First-principles data

Task: estimate the HSE result for Si(CN2)2 (Pn-3m).
Answer: theoretical smallest direct gap 5.57 eV, crystallographic density D_x 1.23 g/cm^3 and energy above the lowest-energy combination of other phases 235 meV atom⁻¹

Q: What does HSE give for LiRhSnO4 (Imma)?
A: The theoretical smallest direct gap is 3.43 eV, the theoretical fundamental gap including spin–orbit effects is 3.42 eV, the crystallographic density D_x is 5.99 g/cm^3 and the energy above the lowest-energy combination of other phases is -26 meV atom⁻¹.

Task: estimate the HSE result for Zn2CdMg2S5 (I-4m2, No. 119).
Answer: theoretical smallest direct gap 3.39 eV

Task: estimate the HSE result for SnHgAg2Se2S2 (C2, No. 5).
Answer: theoretical smallest direct gap 0.75 eV

Q: What does HSE give for Ag3AsS3 (C2/c)?
A: The theoretical smallest direct gap is 2.76 eV, the theoretical fundamental gap including spin–orbit effects is 2.70 eV, the crystallographic density D_x is 5.21 g/cm^3 and the energy above the lowest-energy combination of other phases is -17 meV atom⁻¹.
As measured, it has a density of 5.53 g/cm³ (xanthoconite, calculated from X-ray cell). As measured, Ag3AsS3 (R3c) has a smallest direct gap of 2.17 eV (optical absorption) and a band gap of 2.0 eV (approximate).

Q: What does r2SCANh give for GaTlO2 (Ima2, No. 46)?
A: The theoretical smallest direct gap is 3.48 eV, the theoretical fundamental gap including spin–orbit effects is 3.14 eV, the crystallographic density D_x is 8.13 g/cm^3 and the energy above the lowest-energy combination of other phases is -16 meV atom⁻¹.

Q: What does HSE give for Sn2CaO5 (Pbam, No. 55)?
A: The theoretical smallest direct gap is 4.08 eV.

Task: estimate the r2SCAN+U+rVV10 result for CuPbAsO4 (P-1, No. 2).
Answer: theoretical smallest direct gap 2.78 eV

Task: estimate the HSE result for chalcopyrite-type LiPN2.
Answer: theoretical smallest direct gap 6.05 eV, crystallographic density D_x 2.96 g/cm^3 and energy above the lowest-energy combination of other phases -210 meV atom⁻¹

Task: estimate the HSE result for Rb4ZrTe4 (P42/nmc).
Answer: theoretical smallest direct gap 3.05 eV, theoretical fundamental gap including spin–orbit effects 2.94 eV, crystallographic density D_x 3.67 g/cm^3 and energy above the lowest-energy combination of other phases -31 meV atom⁻¹

Q: What does HSE06+D3 give for AlTe (aluminum monotelluride) (P63/mmc, No. 194)?
A: The theoretical smallest direct gap is 2.60 eV, the crystallographic density D_x is 4.35 g/cm^3 and the energy above the lowest-energy combination of other phases is 16 meV atom⁻¹.

Task: estimate the HSE result for MoSc2O6 (P42/mnm, No. 136).
Answer: theoretical smallest direct gap 3.10 eV